Mg2AuF6 (P42/mnm, tetragonal)
functional: DFT-r2SCAN
volumetric mass density: 5.37 g/cm³
energy above the convex hull of competing phases: 121 meV/atom
E_coh per atom: 4.14 eV atom⁻¹

Sc4Co3B4 (P6/mmm, hexagonal)
functional: DFT-r2SCAN
formation energy from the elements: -0.5 eV atom⁻¹

V3O4 (I41/amd, tetragonal)
functional: DFT-HSE06
highest magnetic moment on any atom: 1.81 μ_B
spontaneous magnetization: 0.00 T
min(E_non-FM) − E_FM: -86 meV per magnetic atom

zinc-blende magnesium sulphide
functional: r2SCAN+rVV10
magnetization M: 0.0 μB per atom

Sr3FeSbO7 (I4mm, tetragonal)
functional: UppASD on a fit to orders in HSE06
AFM transition temperature T_N (as used in spin dynamics): 374 K
frequency at the top of the magnon spectrum at 300 K: 14.6 THz
magnon linewidth at the top of the spin-wave spectrum (300 K): 2.0 THz

Co7Pd2S8 (R3m, rhombohedral)
functional: DFT-r2SCAN
volumetric mass density: 5.71 g/cm³
energy above the convex hull of competing phases: 88 meV/atom
E_coh per atom: 4.21 eV atom⁻¹
D(E_F): 0.50 per eV per atom

YNiTiS5 (Pnnm, orthorhombic)
functional: r2SCAN+rVV10
volumetric mass density: 3.88 g/cm³
energy above the convex hull of competing phases: 114 meV/atom
E_coh per atom: 5.06 eV atom⁻¹
D(E_F): 0.02 per eV per atom

BeSiP2 (I-42d)
functional: diffusion Monte Carlo on cohesion (with LDA's fixed nodes, against r2SCAN)
ΔE_coh (DMC − DFT): -0.12 eV atom⁻¹

CuInAlTe4 (P21)
functional: r2SCAN+rVV10
volume per atom: 31 Å3/atom

Sb2Po2Se (P-3m1)
functional: r2SCAN+D4
bulk modulus: 32 GPa

grattarolaite (Fe3O3(PO4)), transition: Néel
functional: HSE06 fit to orders, Monte Carlo
T_N (HSE06, fit to magnetic configurations): 204 K
observed: Néel temperature 163 K (by heat capacity and magnetisation, on a polycrystal)

NiGaF5 (C2221)
functional: r2SCAN+U
volume per atom: 11 Å3/atom

Sr27Se20S6 (R-3m)
functional: r2SCANh
volume per atom: 31 Å3/atom

K5HfO3N (P4/nmm, tetragonal)
functional: DFT-r2SCAN
volume per atom: 28 Å3/atom

YSn2TaN4 (P1, triclinic)
functional: r2SCAN+rVV10
formation energy from the elements: -0.9 eV atom⁻¹

CoSn2Si2 (P1), no spin
functional: DFT-r2SCAN
formation energy from the elements: -0.2 eV atom⁻¹

MnAlO3 (P-1, triclinic)
functional: r2SCAN+U
formation energy from the elements: -2.7 eV atom⁻¹

NbSeO4F (Pmm2, orthorhombic)
functional: r2SCAN+rVV10
formation energy from the elements: -2.0 eV atom⁻¹

Mn2ZnC (P4/nmm, tetragonal)
functional: DFT-r2SCAN
volume per atom: 12 Å3/atom

Nb4GaC2 (Cmcm, orthorhombic)
functional: PBEsol+DMFT at 600 K with a fixed double counting
relative DMFT spectral weight of the magnetic ions at the poorer gap edge (taken as 0 for no gap or a gap set by a wide band): 0.00 %

NaGaH4 (sodium tetrahydrogallate) (I41/a, tetragonal)
functional: DFT-r2SCAN
formation energy from the elements: -0.2 eV atom⁻¹

Ru6Si (Cmcm, orthorhombic)
functional: DFT-r2SCAN
volumetric mass density: 11.40 g/cm³
energy above the convex hull of competing phases: 32 meV/atom
E_coh per atom: 6.22 eV atom⁻¹
D(E_F): 0.62 per eV per atom

Zn2CoF6 (P-421m, tetragonal)
functional: r2SCAN+U
magnetization M: 0.0 μB per atom

Ga3Se4 (Cc, monoclinic)
functional: r2SCAN+rVV10
magnetization M: 0.0 μB per atom

NiAs-type chromium(II) telluride
functional: r2SCAN+rVV10
magnetization M: 2.0 μB per atom
observed: saturation moment per atom 1.15 μB (NiAs-type hexagonal, 2 K, vibrating sample magnetometry)

Li2Al2CrO5 (C2/m, monoclinic)
functional: r2SCAN+U
magnetization M: 0.4 μB per atom

Hf3GeO8 (I-42m)
functional: DFT-r2SCAN
volume per atom: 11 Å3/atom

BaHgO2 (I4/mcm, tetragonal)
functional: DFT-r2SCAN
magnetization M: 0.0 μB per atom

Na2RaSiO4 (I-42m)
functional: DFT-HSE06
calculated band-gap energy: 5.2 eV

Ti3Mo2Mn4Al3C6 (Cmcm, orthorhombic)
functional: DFT-r2SCAN
magnetization M: 0.0 μB per atom

LiCuO2 (R-3m, rhombohedral)
functional: DFT (HSE06)
HSE06 generalized Kohn–Sham gap underlying the G₀W₀ calculation: 2.40 eV

Sc2MoN3 (C222, orthorhombic)
functional: DFT-r2SCAN
largest altermagnetic band splitting: 0.28 eV
mean altermagnetic spin-splitting energy ⟨ΔE⟩: 0.040 eV
energy gain of the most stable altermagnetic configuration over the lowest non-altermagnetic one: 36.8 meV per magnetic atom